Calculations on LiSnAs [#166] (biaxially strained by -3% in the (101̄0) plane, cell otherwise fixed) with SOGGA (remark: without LO-TO splitting) yield an ω_max(Γ) of 376 cm-1.

Calculations on MgZnS2 [R3m] (-3% biaxial strain in the (0001) plane) with PET-OMat-S (machine-learned potential) yield an atomic volume of 20.8 Å³ per atom.

With DFT (r2SCAN), we obtain for Ba₃HfZrSnO₉ [#156] an atomic volume of 14.5 Å³ per atom.

Experimentally, Al2O3 (R-3c) has a band gap of 8.8 eV. With TM, we obtain for Al2O3 [R3m] a computed band gap of 4.23 eV.

Calculations on Cs₂K₂H₃Br [#47] with DFT (r2SCAN) yield a highest phonon frequency at q = 0 for the cell used in the calculation of 676.0 cm-1.

Calculations on MoPt₄ [#87] with DFT (PBEsol) yield a D(E) averaged from about 0.2 eV below to about 0.2 eV above E_F of 0.905 states/eV per atom, a modulus of rigidity (Hill average) of 127.7 GPa, an E_VRH of 335.2 GPa, an elastic modulus C11 of 447.9 GPa, an elastic modulus C12 of 209.9 GPa and an elastic modulus C13 of 234.0 GPa.

With DFT (PBEsol), we obtain for TiTa₇ [#123] (fixed TiMo₇ cell) a computed band gap of 0.00 eV.

With DFT (r2SCAN), we obtain for Zn₂CoNi [#12] a crystal density of 8.668 g/cm^3, a mean nearest-neighbour (NN) spacing of 2.498 Å, a lattice parameter a of 8.252 Å, a unit cell dimension b of 2.539 Å, a cell length c of 4.590 Å and a β (conventional cell) of 98.37 °.

In experiments on LiIO3 (P63) at ambient pressure, the band gap is 4.37 eV (room-temperature experimental gap). Calculations on α-lithium iodate (at 10 gigapascals) with GLLB-SC yield a computed band gap of 5.42 eV.

With PET-OMat-S (machine-learned potential), we obtain for LiBaAs [P-6m2] a formation energy of -0.94 eV atom⁻¹.

Calculations on Ba₄PIBr₄ [#8] with DFT (r2SCAN) yield an atomic volume of 41.6 Å³ per atom.

Calculations on IrSbP [P21/c] (-3% biaxial strain in the (001) plane) with DFT (r2SCAN) yield an energy relative to the unstrained structure of 42.80 meV atom⁻¹ and a half-trace of the in-plane stress tensor (compression negative) of -12.81 GPa.

Calculations on Ba3Sr [Pmm2] with DFT (r2SCAN) yield a computed band gap of 0.00 eV.

With hybrid DFT (HSE06), we obtain for Na₂LiInBr₂Cl₄ [#1] (under uniaxial strain of -0.8% in the [100] direction) a computed smallest direct gap of 4.674 eV.

Calculations on NiZnSi [#131] with hybrid DFT (HSE06) yield a computed band gap of 0.00 eV.

Calculations on HfTiGe₂Si₂ [#5] with AM05 yield a D(E) averaged from about 0.2 eV below to about 0.2 eV above E_F of 0.344 states/eV per atom.